First-principles data

Formula  Symmetry  System  Functional  Result  experimental value
In₃S₂  C2/m  temperature: 300  DFT-r2SCAN  phonon thermal conductivity along the c axis at room temperature from r2SCAN Boltzmann transport calculations 0.41 W/m·K  -
K₂MgV₂O₇  P4₂/mnm  -  r²SCAN+U  V/N 16.6 A^3/atom  volume 16.62 Å³/atom (diffraction)
Mg₃B₂O₂  R3̄m  -  r²SCAN with the coupling to phonons  linear specific heat coefficient γ_el (r2SCAN, incl. any SOC correction) 2.57 mJ/(mol K²)  -
Cd₄SeS₃  I4̄2m  -  DFT-r2SCAN  formation enthalpy -0.79 eV per atom  -
clinobarylite (BaBe₂Si₂O₇)  -  -  DFT-HSE06  calculated minimum vertical gap between the valence and conduction bands 7.98 eV; calculated energy gap including spin-orbit interaction 7.63 eV  -
Th₂CBr₂  R3̄m  (0001)-oriented surface  r²SCAN+rVV10  surface energy per unit area 0.13 J/m^2  -
NbMo₇AsSe  P4mm  spin-orbit: if heavy  DFT-r2SCAN  phonon-limited electrical resistivity at room temperature in the lowest-resistivity direction 28.68 μΩ·cm; ρ_max/ρ_min over crystal directions 15.02; Ziman resistivity ρ_e-ph at T = 77 K (r²SCAN plus SOC correction, if any) 6.45 μΩ·cm; d ln ρ_e-ph/dT at room temperature (r2SCAN, SOC-corrected where applicable) 0.363 % per K; r2SCAN Drude scattering time τ of electrons at room temperature, including any SOC correction 7.3 fs; r2SCAN plasma energy including any spin-orbit correction 4.02 eV  -
CuBS₂  I4̄2d  temperature: 300  Boltzmann equation in the hybrid HSE06  orientation-averaged phonon thermal conductivity at room temperature calculated with the HSE06 hybrid functional 10.8 W/m·K; HSE06 Boltzmann-transport lattice thermal conductivity κ_l along the poorest-conducting direction at room temperature 10.19 W/m·K; κ_ph anisotropy ratio (max/min, 300 K, HSE06-BTE) 1.17; mode-averaged relative phonon linewidth ⟨Γ/ω⟩ (HSE06 + BTE, 300 K) 1.78 %; off-diagonal share of the lattice thermal conductivity at room temperature in an HSE06 BTE calculation 2.18 %  -
MgZn₄S₅  Imm2  -  r²SCAN+rVV10  formation enthalpy -1.10 eV per atom  -
MgZnS2  I-42d  -  DFT-r2SCAN  density ρ 3.03 g/cm3; signed distance to the hull of all other phases (positive above) 27 meV/atom; cohesive energy E_c 3.58 eV per atom  -
scheelite ZrGeO₄  -  -  DFT-r2SCAN  percentage of the positive CTE contribution offset by negative-Grüneisen modes at room temperature (r2SCAN) 0.00 %; direction-averaged CLTE at room temperature (full QHA with r2SCAN) 4.9 10⁻⁶/K  -
AlZr₆N₈  Fm3̄m  -  DFT-r2SCAN  absolute reflectance anisotropy between polarizations at 555 nm 0 points  -
CuCd₂GaS₄  Cm  -  DFT-r2SCAN  B_0 64 GPa  -
SrLaHfTaO₄N₂  P2₁  -  DFT-HSE06  net magnetization 0.00 μB per atom  -
NaTaTeO₆  Imma  -  DFT-r2SCAN  B_0 127 GPa  -
Pt3Ga7  Im-3m  -  DFT-r2SCAN  modulus of rigidity 55 GPa; Young modulus 145 GPa  -
beta-GeTe  -  -  r²SCAN+rVV10  B_0 54 GPa  GeTe (R3m): bulk modulus 35 GPa (synchrotron powder XRD in a diamond anvil cell)
ScZrVB6  P-6m2  -  DFT-r2SCAN  V/N 9.4 A^3/atom  -
Ag4Zn  Pnma  -  DFT-r2SCAN  B_0 105 GPa  -
HfCoAs  F4̄3m  -  DFT-r2SCAN  formation enthalpy -0.82 eV per atom  -
FeVO₃  R3c  -  r²SCAN+U with independent particles and r²SCAN+U's gap  spread in the absorption edge across light polarizations 0.00 eV; high-frequency dielectric constant ε_∞ in the independent-particle approximation 6.91; optical absorption coefficient α at 589 nm 4.88 per μm; photovoltaic efficiency limit for an absorber thickness of 30 nm 10.6 %  -
NiPtO₃  R3c  (112̄0)-oriented surface  r²SCAN+U  surface energy per unit area 1.95 J/m^2  -
Nb₄Fe₅Sb₄  P4̄3m  -  DFT-r2SCAN  modulus of rigidity 78 GPa; Young modulus 201 GPa  -
Pb₂TeSe  R3̄m  temperature: 300  r²SCAN+rVV10  lattice thermal conductivity along the most conductive direction at room temperature (BTE, r2SCAN) 1.26 W/m·K; isotropic average of the lattice thermal conductivity tensor at room temperature without isotopic disorder (phonon Boltzmann equation, r2SCAN meta-GGA) 1.17 W/m·K; proportion of heat-carrying phonon scattering due to four-phonon interactions in an r2SCAN BTE calculation at room temperature 15.5 %; mean free path above which phonons carry half of the heat at room temperature (Boltzmann transport, r²SCAN) 4.2 nm; r2SCAN-BTE κ_l ∥ a at room temperature 1.12 W/m·K; lattice contribution to the thermal conductivity along b at room temperature (Boltzmann transport, r2SCAN meta-GGA) 1.12 W/m·K  PbTe0.5Se0.5 (alloy, Fm-3m): thermal conductivity 0.88 W/(m K) (295 K, less the electrons' part)